Computed values

Calculations on CdZn2SeTeS (space group Cm) with PET-OMat-S (machine-learned potential) yield an atomic volume of 26.3 A^3/atom.

With PET-OMAD-S+D3(BJ) (machine-learned potential), we obtain for monoclinic BiSbSeTe2 (space group P2/m) (+0.75% strain applied along the [010] axis) an atomic volume of 29.0 A^3/atom.

With r2SCAN, we obtain for Cd3STe2 (space group Cmc21) an atomic volume of 31.6 A^3/atom.

With HSE06, we obtain for monoclinic Pb6Se4S (space group C2) an atomic volume of 30.0 A^3/atom.

With optPBE-vdW, we obtain for cubic NbCd3 (space group Pm-3m) an atomic volume of 20.2 A^3/atom. When it is measured, the volume is 18.72 Å³/atom (diffraction).

Calculations on EuAg2GaGe (space group I4mm) with r2SCAN yield an atomic volume of 20.8 A^3/atom.

With vdW-DF-cx, we obtain for rhombohedral ordered Ga0.5Al0.5P (space group R3m) an atomic volume of 21.2 A^3/atom.

With MACE-MPA-0 (machine-learned potential), we obtain for CdAl2S4 (space group P-42m) an atomic volume of 23.1 A^3/atom. In experiments on CdAl2S4 (I-4), the volume is 22.82 Å³/atom (diffraction).

Calculations on BaSeI (space group Immm) with rVV10 yield an atomic volume of 40.9 A^3/atom.

With PBEsol, we obtain for monoclinic ordered Cd0.75Hg0.25SbAs0.25P0.75 (space group Cm) an atomic volume of 23.1 A^3/atom.

Calculations on cubic perovskite CsMgCl3 (space group Pm-3m) with BEEF-vdW yield an atomic volume of 27.5 A^3/atom.

With HSE06, we obtain for tetragonal CdSnO2 (space group I-42d) an atomic volume of 17.8 A^3/atom.

With r2SCAN, we obtain for rhombohedral NbTi2C2 (space group R-3m) an atomic volume of 12.4 A^3/atom.

Calculations on LiGaO2 (space group R-3m) with r2SCAN yield an atomic volume of 10.8 A^3/atom. Measurements on LiGaO2 (Pna21) find a volume of 10.75 Å³/atom (diffraction).

With PET-OMat-S (machine-learned potential), we obtain for tetragonal RbCsMgBr2Cl2 (space group I4mm) an atomic volume of 33.7 A^3/atom.

With LDA, we obtain for cubic ordered Sn0.375Si0.125Ge0.5 (space group P-43m) an atomic volume of 26.2 A^3/atom.

With PET-OMat-S (machine-learned potential), we obtain for tetragonal SrCa2LaNi (space group P4/mmm) an atomic volume of 36.3 A^3/atom.

Calculations on CsPdO6Br (space group P312) with r2SCAN yield an atomic volume of 16.5 A^3/atom.

With MEAM (force field), we obtain for fluorite-type PtAl2 (space group Fm-3m) (-1.2% strain applied along the [001] axis) an atomic volume of 17.7 A^3/atom. In experiments on unstrained PtAl2 (Fm-3m), the volume is 17.20 Å³/atom (diffraction).

With r2SCAN, we obtain for monoclinic LaYMo2N6 (space group Pm) an atomic volume of 16.1 A^3/atom.

With r2SCAN, we obtain for rhombohedral KRhSe2 (space group R3m) an atomic volume of 23.0 A^3/atom.

Calculations on BeSe (space group P42/mnm) with r2SCAN yield an atomic volume of 18.0 A^3/atom.

Calculations on GeF4 (space group I-43m) (at 1 GPa) with LDA yield an atomic volume of 12.9 A^3/atom. When GeF4 (I-43m) at ambient pressure is measured, the volume is 16.50 Å³/atom (diffraction).

Calculations on trigonal Al2BAs3 (space group P3m1) (under 1.5 GPa pressure) with r2SCAN yield an atomic volume of 19.6 A^3/atom.

Calculations on tetragonal Mo2Ru (space group I4/mmm) with PET-MAD-S 1.6 (machine-learned potential) yield an atomic volume of 15.1 A^3/atom.

Calculations on monoclinic KRbNa2ZrS3Se (space group Cm) with r2SCAN (remark: doubtful: the cells may differ in a second way, such as a distortion that only some of them made, so their differences needn't come from the stated change) yield an atomic volume of 36.0 A^3/atom.

With r2SCAN, we obtain for Mg2Bi2AsP (space group C2) an atomic volume of 27.3 A^3/atom.

With PET-MAD-S 1.6 (machine-learned potential), we obtain for tetragonal Au2CuSbSe4 (space group I-42m) an atomic volume of 25.4 A^3/atom.

With PBEsol+U, we obtain for tetragonal BeAu2SiSe4 (space group I-42m) an atomic volume of 21.8 A^3/atom.

With BEEF-vdW, we obtain for AgCuZn2 (space group Pmm2) an atomic volume of 15.2 A^3/atom.

Calculations on rhombohedral InB4NAs4 (space group R3m) with LDA yield an atomic volume of 13.7 A^3/atom.

With HISS, we obtain for triclinic AgBi3S6 (space group P-1) an atomic volume of 24.5 A^3/atom.